Compound; Space group; System; Functional; Remark; Result; experiment
BeCd5S3Te3; Cm, #8; -; GGA-PBEsol; -; volume 27 Å³/atom; -
intermetallic YRu2Cd3; P6/mmm, #191; 5 GPa; r²SCAN+D3(BJ); -; density of states within about 0.2 eV of the Fermi level 0.895 states/eV per atom; -
AlAgSiO4; I-4, #82; -; HSEsol; -; calculated smallest direct gap 4.454 eV; -
hcp Ni; P63/mmc; +1.5% uniaxial strain along [0001]; r²SCAN-L; -; volume 11 Å³/atom; unstrained Ni (Fm-3m): volume 10.94 Å³/atom (diffraction)
CaCoO2; P4/mmm; at 4 GPa; GGA-PBEsol; doubtful; "density of states within about 0.2 eV of the Fermi level 0.750 states/eV per atom; mean Fermi velocity 2.764 10⁵ m/s"; -
lanthanum aluminum indium oxide (La2AlInO6); R-3, #148; using the La2ScAlO6 cell parameters; GW (G₀W₀@PBE); -; calculated band gap 6.6 eV; -
intermetallic CoPt2Ni9; P-3m1, #164; -; r²SCAN; -; "density of states within about 0.4 eV of the Fermi level 0.907 states/eV per atom; spin polarisation near the Fermi level -66.27 %; largest spin moment on one atom 2.008 μB"; -
tin rhenium selenide (SnReSe4); C2/m, #12; -; rVV10; -; "density of states within about 0.2 eV of the Fermi level 0.614 states/eV per atom; spin polarisation near the Fermi level 32.69 %; largest spin moment on one atom 0.951 μB"; -
intermetallic RuCo4Ni3; Pmm2, #25; -; GGA-PBEsol; -; formation energy 0.1 eV/atom; -
Mn2NiZn3; P4/mmm; -; MACE-MPA-0 (machine-learned potential); -; "elastic constant C44 109.2 GPa; Poisson's ratio (Hill average) 0.295; longitudinal speed of sound in a polycrystal 4.904 km/s; transverse speed of sound in a polycrystal 2.645 km/s; elastic Debye temperature 373.1 K"; -
intermetallic Au5Bi; P2/m, #10; -; BEEF-vdW; -; lowest optical phonon at the zone centre (negative if imaginary) 30.58 cm⁻¹; -
gadolinium chromium carbide (GdCr4C4); I4/m, #87; -; r²SCAN; doubtful; formation energy -0.2 eV/atom; -
Cu3AsS4; Pmm2, #25; -; GGA-PBEsol; doubtful: it relaxed to a cell whose proportions differ from the given one's by over 8%; "reflectance at 589 nm 28.21 %; refractive index at 589 nm 2.595; extinction coefficient at 589 nm 1.239; refractive index at 193 nm 2.207; extinction coefficient at 193 nm 1.818"; Cu3AsS4 (enargite, Pmn21): refractive index 3.12 (greatest principal value)
Zn3Cd2S2Se3; Imm2, #44; -; r²SCAN; -; volume 24 Å³/atom; -
HfZrTa4Mo2C6; Pm; -; r²SCAN+SOC; -; density of states within about 0.4 eV of the Fermi level 0.259 states/eV per atom; -
intermetallic Rh2NiCuAl4; Amm2, #38; using the Co2NiCuAl4 cell parameters; r²SCAN; -; "mean distance to the nearest neighbour 2.460 Å; mean distance from the Rh site to its 14 nearest neighbours 2.645 Å"; -
Mg6SeS2Te3; P31m, #157; (0001) biaxial strain, ε = +0.5%; r²SCAN0; -; calculated band gap 3.5 eV; -
calcium palladium copper phosphide (Ca2PdCuP2); P-6m2, #187; (0001) biaxial strain, ε = +1%; r²SCAN; -; volume 19 Å³/atom; -
magnesium silver zinc sulfide (MgAgZn2S4); Ama2, #40; -; GGA-PBEsol; -; lowest optical phonon at the zone centre (negative if imaginary) 49.37 cm⁻¹; -
LiTlO; Pmmn; -; B3LYP; -; calculated band gap 1.8 eV; -
Ti3Cu4; I4/mmm; -; PBEsol+SOC; -; net magnetic moment 0.1 μB/atom; -
rubidium gold chloride (RbAuCl4); P2_1/c, #14; -; HSE06@PBE; -; calculated band gap 2.8 eV; RbAuCl4 (layered ABX4 type, monoclinic, C2/c): optical gap 2.37 eV (powder absorption spectroscopy)
Tb2V2Hg; P2/m; -; GGA-PBE; -; "lattice constant a 4.178 Å; lattice constant b 3.378 Å; lattice constant c 8.246 Å; β of the conventional cell 104.5 °"; -
brownmillerite-type In2Sr2O5; -; (100) biaxial strain, ε = -0.8%; SevenNet-l3i5 (machine-learned potential); -; volume 16 Å³/atom; unstrained In2Sr2O5 (Ima2): volume 15.46 Å³/atom (diffraction)
Sr2TiNbO6; Fm-3m; -; PET-OMat-S (machine-learned potential); -; volume 13 Å³/atom; -
hafnium manganese gallium carbide (HfMnGaC); P-6m2, #187; -; MACE-MPA-0 (machine-learned potential); without LO-TO splitting; highest zone-center phonon frequency 548 cm-1; -
intermetallic Mg6Ag2Ga; P-3m1, #164; -; PET-MAD-S 1.6 (machine-learned potential); -; "shear modulus (Hill average) 18.63 GPa; Young's modulus (Hill average) 50.12 GPa; elastic constant C11 100.2 GPa; elastic constant C12 44.02 GPa; elastic constant C13 21.81 GPa; elastic constant C33 110.4 GPa"; -
ScTlSe2; R-3m; -; LDA; -; volume 24 Å³/atom; -
MgSiO3 post-perovskite; Cmcm, #63; 4.5 GPa; LC-ωPBE; -; calculated band gap 13.5 eV; MgSiO3 (enstatite, Pbca) at ambient pressure: band gap 8.8 eV (300 K, normal-incidence specular reflectance)
barium selenide (Ba4Se3); R-3m, #166; -; PET-OMat-S (machine-learned potential); -; "shear modulus (Hill average) 10.61 GPa; Young's modulus (Hill average) 27.79 GPa; Poisson's ratio (Hill average) 0.309; longitudinal speed of sound in a polycrystal 2.957 km/s; transverse speed of sound in a polycrystal 1.554 km/s; elastic Debye temperature 148.3 K"; -
iridium indium bismuth oxide (IrIn2BiO8); Cmmm, #65; ε_biax = +1.6% in the (001) plane, all other strains zero; SevenNet-l3i5 (machine-learned potential); -; "energy relative to the unstrained cell 6.570 meV/atom; mean in-plane stress, positive in tension 4.757 GPa"; -
D019 AlTi3; -; [1-100]–[0001] shear strain: +5.4%; r²SCAN; -; "mean distance to the nearest neighbour 2.779 Å; shortest distance from Ti to its first shell of neighbours 2.767 Å; longest distance from Ti to its first shell of neighbours 2.987 Å"; -